Calculated properties

Within PET-OMAD-S+D3(BJ) (machine-learned potential), beta-Sn₃N₄ (remark: without LO-TO splitting) is found to have a highest Γ-point phonon frequency of 772 cm^-1.
Ni₂CoSi (space group Fm-3m, No. 225) was studied in SevenNet-l3i5 (machine-learned potential) (remark: without LO-TO splitting), where its highest Γ-point phonon frequency equals 230 cm^-1.
ordered In₀.₅Al₀.₅N (space group P3m1, No. 156) (+1.5% uniaxial deformation along [0001], cell otherwise fixed) was studied in MACE-MPA-0 (machine-learned potential) (remark: without LO-TO splitting), where its highest Γ-point phonon frequency equals 684 cm^-1.
Al₂CaSi₂ (space group P-3m1, No. 164) was studied in r2SCAN (remark: without LO-TO splitting), where its highest Γ-point phonon frequency equals 386 cm^-1.
Within SevenNet-l3i5 (machine-learned potential), OsFe3B8 (space group Amm2) (remark: without LO-TO splitting) is found to have a highest Γ-point phonon frequency of 825 cm^-1.
Within LDA, ordered TiGa₀.₅Al₀.₅ (space group P4/mmm, No. 123) ((001) biaxial strain, ε = +0.75%) (remark: without LO-TO splitting) is found to have a highest Γ-point phonon frequency of 312 cm^-1.
Within r2SCAN, Ge₂SiC (space group Pmm2, No. 25) (+2% [010] uniaxial strain) (remark: without LO-TO splitting) is found to have a highest Γ-point phonon frequency of 762 cm^-1.
ordered ZrSe₀.₅Te₁.₅ (space group P3m1, No. 156) was studied in PBE+D3(BJ) (remark: without LO-TO splitting), where its highest Γ-point phonon frequency equals 233 cm^-1.
ordered InSe₀.₅S₀.₅ (space group R3m, No. 160) (shear strain of +2.25% between the [1-100] and [0001] directions) was studied in LDA (remark: without LO-TO splitting), where its highest Γ-point phonon frequency equals 271 cm^-1.
2H-TaS₂ was studied in optB88-vdW (remark: without LO-TO splitting), where its highest Γ-point phonon frequency equals 400 cm^-1. In experiments on it, the highest zone-centre phonon is 400 cm⁻¹ (2H, Raman spectroscopy).
GaAl₂LaO₆ (space group R3, No. 146) was studied in MACE-MPA-0 (machine-learned potential) (remark: without LO-TO splitting), where its highest Γ-point phonon frequency equals 713 cm^-1.
ordered MoS₁.₂₅Se₀.₇₅ (space group P3m1, No. 156) was studied in PBE+D3(BJ) (remark: without LO-TO splitting), where its highest Γ-point phonon frequency equals 460 cm^-1.